DFT results

Task: estimate the PET-MAD-S 1.6 (machine-learned potential) result for SiGe5N8 (space group #6) (-0.5% uniaxial strain along [010]).
Answer: V/N 11.9 Å³ per atom

Q: What does PBE give for Ir6GeSi2 (space group #174)?
A: The V/N is 14.6 Å³ per atom.

Q: What does SevenNet-l3i5 (machine-learned potential) give for RuCo (space group #6) (+0.75% biaxial strain in the (001) plane)?
A: The V/N is 12.5 Å³ per atom.

Task: estimate the PBE result for B1 ScN.
Answer: V/N 11.5 Å³ per atom
In the lab, ScN (Fm-3m) shows a volume of 11.39 Å³/atom (diffraction).

Q: What does vdW-DF give for Li6AsPO8 (space group #195)?
A: The V/N is 10.7 Å³ per atom.

Task: estimate the PET-OMat-S (machine-learned potential) result for TiNbCrN3 (space group P3m1).
Answer: V/N 9.8 Å³ per atom

Task: estimate the PET-MAD-S 1.6 (machine-learned potential) result for Pb4SeTe3 (space group R-3m) (+1.5% uniaxial strain along [11-20]).
Answer: V/N 33.9 Å³ per atom

Task: estimate the rigid-ion Morse (force field) result for Sn3GeO8 (space group #71).
Answer: V/N 11.3 Å³ per atom

Q: What does PBE give for HfV2MoN4 (space group #10) (-2.4% biaxial strain in the (001) plane)?
A: The V/N is 9.6 Å³ per atom.

Task: estimate the GFN1-xTB (tight binding) result for Al3GaP4 (space group #215) (-0.75% uniaxial strain along [001]).
Answer: V/N 21.6 Å³ per atom

Task: estimate the PET-OMAD-S (machine-learned potential) result for BeLa2Sb2Te (space group #187).
Answer: V/N 37.4 Å³ per atom

Task: estimate the PBE result for rock-salt LaP (space group #225).
Answer: V/N 27.7 Å³ per atom
Experiment gives it a volume of 27.34 Å³/atom (diffraction).

Q: What does revPBE give for Ni4MgGe (space group #187) (at 10 GPa)?
A: The V/N is 11.9 Å³ per atom.

Q: What does PBE give for Cu2MgHfS4 (space group #164)?
A: The V/N is 21.3 Å³ per atom.

Q: What does PET-OMat-S (machine-learned potential) give for Ba2ZrTiO6 (space group #225) (+0.5% biaxial strain in the (001) plane)?
A: The V/N is 14.2 Å³ per atom.

Q: What does WC give for Cs2TaNbO6 (space group Pmm2) (-3.6% biaxial strain in the (001) plane)?
A: The V/N is 17.2 Å³ per atom.